Calculated properties

BaCoS2 [Pmmn]; r2SCAN; volume per atom 22.9 Å^3/atom [measured: BaCoS2 (Cmme): volume 23.35 Å³/atom (diffraction)]
Cu$_{3}$Ga$_{4}$Mn$_{5}$Ni$_{8}$ [I4mm]; r2SCAN; volume per atom 12.1 Å^3/atom
Mn2CoAl [Fm-3m]; r2SCAN; volume per atom 12.9 Å^3/atom
YAP (AlO$_{3}$Y); r2SCAN; volume per atom 10.2 Å^3/atom [measured: AlO3Y (P63/mmc): volume 12.34 Å³/atom (diffraction)]
FLi [P6$_{3}$/mmc]; r2SCAN; volume per atom 8.0 Å^3/atom [measured: FLi (Fm-3m): volume 8.17 Å³/atom (diffraction)]
Lu2CBr [P63/mmc]; r2SCAN; volume per atom 19.1 Å^3/atom
Ba2CuTeO6 [I4/mmm]; r2SCAN; volume per atom 13.6 Å^3/atom [measured: Ba2CuTeO6 (I4/m): volume 13.50 Å³/atom (diffraction)]
HMnNdSi [P4/nmm]; r2SCAN; volume per atom 16.2 Å^3/atom
BaSr2GaO4F [I4/mcm]; r2SCAN; volume per atom 15.1 Å^3/atom
MnNiAl [P4mm]; r2SCAN; volume per atom 12.5 Å^3/atom
CrVO3 [Cmcm]; r²SCAN+U; volume per atom 10.4 Å^3/atom
Li$_{2}$O$_{3}$Th [Immm]; r2SCAN; volume per atom 11.1 Å^3/atom
Ca$_{4}$LiOSb$_{3}$ [I4/mcm]; r²SCAN+rVV10; volume per atom 25.2 Å^3/atom
MnBiAsO [P4/nmm]; r²SCAN+rVV10; volume per atom 17.9 Å^3/atom
Mn$_{2}$NiTe [Cmme]; r2SCAN; volume per atom 20.4 Å^3/atom
Cs$_{2}$F$_{3}$MoO$_{3}$Rb [R3m]; r2SCAN; volume per atom 20.0 Å^3/atom
CoFeLaO$_{6}$ [P312]; r2SCAN; volume per atom 11.9 Å^3/atom
ReTa [Pm-3m]; r2SCAN; volume per atom 16.2 Å^3/atom
scacchite (Cl$_{2}$Mn); r²SCAN+U+rVV10; volume per atom 22.9 Å^3/atom
MoMnP [Pnma]; r2SCAN; volume per atom 12.7 Å^3/atom
LaMn$_{2}$Si$_{2}$Y [P4mm]; r2SCAN; volume per atom 20.8 Å^3/atom
Ba2AlF7 [P42/m]; r2SCAN; volume per atom 16.9 Å^3/atom
Fe$_{2}$Ge$_{2}$Th [I4/mmm]; r2SCAN; volume per atom 17.8 Å^3/atom
full-Heusler MnNi$_{2}$Sb; PBE; volume per atom 13.9 Å^3/atom [measured: volume 13.50 Å³/atom (diffraction)]